| Formula | Space group | Case | measured | Theory | Remark | Result |
|---|---|---|---|---|---|---|
| K2AuH5 | I4mm | - | - | PBEsol | - | static dielectric constant ε0 6.4 |
| HfNb3Zn4 | I4/mmm | - | - | SCAN | - | theoretical band gap 0.00 eV |
| Sr2Ge | Fm-3m | - | Sr2Ge (Pnma): volume 33.67 Å³/atom (diffraction) | PBEsol | - | mean atomic volume 36.3 Å3/atom |
| ordered Ga0.25Al0.75As0.75Sb0.25 | Cm | - | - | r2SCAN | - | minimum optical phonon frequency ω_min at the Γ point (imaginary modes negative) 61.66 cm⁻¹ |
| LaCu3 | R-3m | - | - | PBEsol | - | elastic Debye temperature θD 255.0 K |
| Sr4GeTeI2 | P2/m | +3% uniaxial strain along [100] | - | r2SCAN | - | largest I–ligand distance in the first coordination shell 3.883 Å; mean transverse strain ε_trans -0.699 % |
| ordered In0.75Al0.25As0.5Sb0.5 | Cmm2 | under uniaxial strain of +1% in the [010] direction, other dimensions fixed | - | HSE06 | - | theoretical Eg (direct) 0.440 eV; E_strain 0.911 meV per atom; σ (uniaxial, tension positive) 0.963 GPa |
| YInCu2O4 | R-3m | 1 + 1 superlattice | - | PET-OMat-S (machine-learned potential) | - | B0 118 GPa |
| ordered Cd0.5Zn0.5SiAs2 | I-4 | +2% biaxial strain in (100), no Poisson relaxation | - | PBE0 | - | minimum optical phonon frequency ω_min at the Γ point (imaginary modes negative) 67.23 cm⁻¹ |
| Ca2CuO3 | Immm | +0.5% uniaxial strain along [001] | - | r2SCAN | - | largest O–ligand distance in the first coordination shell 1.945 Å; mean transverse strain ε_trans -0.147 % |
| BaAuSi | Pmma | on the lattice of SrAuSi | - | HSE06 | doubtful | DOS within ~0.2 eV of EF 0.266 states/eV per atom |
| Ag4RhCu | I422 | - | - | HSE06 | - | theoretical band gap 0.00 eV |
| AgSn2Sb | R3m | - | - | BEEF-vdW | doubtful: it includes the strain energy of another functional's geometry | formation energy from the elements 0.13 eV per atom |
| Co2ZnGe2 | P-3m1 | - | - | PBEsol | - | DOS within ~0.2 eV of EF 0.667 states/eV per atom; G_Hill 66.09 GPa; E_VRH 173.9 GPa; elastic tensor component C11 231.6 GPa; elastic tensor component C12 99.97 GPa; elastic tensor component C13 106.6 GPa |
| AlBNAs | Amm2 | - | - | rev-vdW-DF2 | - | theoretical band gap 1.43 eV |
| r-BN | R3m | at 3 GPa | BN (F-43m) at ambient pressure: volume 5.91 Å³/atom (diffraction) | GFN1-xTB (tight binding) | - | mean atomic volume 8.1 Å3/atom |